With PET-OMat-S (machine-learned potential), we obtain for tetragonal CuSiP2 (#122) a bulk modulus K of 89 GPa.
With MACE-MPA-0 (machine-learned potential), we obtain for orthorhombic TlSbS3 (#62) a bulk modulus K of 18 GPa.
Calculations on rock-salt indium(III) nitride with WC yield a bulk modulus K of 178 GPa. In the lab, it shows a bulk modulus of 170 GPa (rocksalt).
Calculations on hexagonal Al2SeS (#187) with PET-OMat-S+D3(BJ) (machine-learned potential) yield a bulk modulus K of 32 GPa.
Calculations on tetragonal In2AlSb3 (#119) with GGA-PBEsol yield a bulk modulus K of 46 GPa.
With PET-OMat-S (machine-learned potential), we obtain for PbFe2SnO6 (P4/mmm) a bulk modulus K of 141 GPa.
Calculations on orthorhombic InGaAsBi (#25) (same cell size and shape as InGaAsSb) with PET-OMAD-S (machine-learned potential) yield a bulk modulus K of 57 GPa.
With r²SCAN, we obtain for trigonal CdZn5S6 (#156) a bulk modulus K of 74 GPa.
With PBE+D3(BJ), we obtain for trigonal Al4Se3S (#156) a bulk modulus K of 31 GPa.
Calculations on cubic ZrAg5 (#216) with EAM (force field) yield a bulk modulus K of 107 GPa.
Calculations on monoclinic Bi3Sb (#6) with MACE-MPA-0 (machine-learned potential) yield a bulk modulus K of 32 GPa.
Calculations on rhombohedral PtCu4Al2 (#160) with PET-OMAD-S (machine-learned potential) yield a bulk modulus K of 139 GPa.
With SevenNet-0 (machine-learned potential), we obtain for triclinic Sn3Si2GeS12 (#1) a bulk modulus K of 21 GPa.
With GGA-PBE, we obtain for body-centered cubic molybdenum a bulk modulus K of 257 GPa. As measured, it has a bulk modulus of 273 GPa (bcc, powder, 300 K, synchrotron XRD in diamond anvil cell).
Calculations on face-centered cubic copper with LDA yield a bulk modulus K of 189 GPa. Experiment gives it a bulk modulus of 142 GPa (0 K).
With r²SCAN, we obtain for MgZr2N3Br (P4/mmm) a bulk modulus K of 148 GPa.
Calculations on InAlAs2 (Amm2) with MACE-MPA-0 (machine-learned potential) yield a bulk modulus K of 72 GPa.
With PET-OMat-S+D3(BJ) (machine-learned potential), we obtain for rhombohedral Mg2AsCl (#160) a bulk modulus K of 30 GPa.
With GGA-PBE, we obtain for Al4P3As (Amm2) a bulk modulus K of 79 GPa.
With GGA-PBE, we obtain for fluorite-type stannic oxide (#225) a bulk modulus K of 170 GPa. When SnO2 (rutile, P42/mnm) is measured, the bulk modulus is 212.3 GPa.
Calculations on cubic Al3Mn (#221) with SevenNet-0 (machine-learned potential) yield a bulk modulus K of 86 GPa.
With MACE-MPA-0 (machine-learned potential), we obtain for tetragonal TiVFe2 (#123) a bulk modulus K of 160 GPa.
Calculations on monoclinic SnGeSi4 (#8) with MACE-MPA-0 (machine-learned potential) yield a bulk modulus K of 59 GPa.
Calculations on RbZrBr3 (P63/mmc) with PET-OMat-S (machine-learned potential) yield a bulk modulus K of 17 GPa.
Calculations on NaLiS (P63/mmc) with PET-OMAD-S+D3(BJ) (machine-learned potential) yield a bulk modulus K of 39 GPa.
Calculations on wurtzite indium(III) arsenide (#186) with r²SCAN yield a bulk modulus K of 58 GPa. When InAs (F-43m) is measured, the bulk modulus is 58.4 GPa.
Calculations on monoclinic TiTaPt2Si4 (#10) with PET-OMat-S (machine-learned potential) yield a bulk modulus K of 159 GPa.
With GGA-PBEsol, we obtain for cubic SnSi3C4 (#215) a bulk modulus K of 196 GPa.
With PBE+D3(BJ), we obtain for cubic LiAgSe (#216) a bulk modulus K of 54 GPa.
With LDA, we obtain for TlI (Fm-3m) a bulk modulus K of 22 GPa. Experiment gives TlI (Cmcm) a bulk modulus of 17.1 GPa.
Calculations on cubic Ge3C5 (#215) with PET-OMat-S (machine-learned potential) yield a bulk modulus K of 201 GPa.
Calculations on Co2CuAl2 (R-3m) with EAM (force field) yield a bulk modulus K of 89 GPa.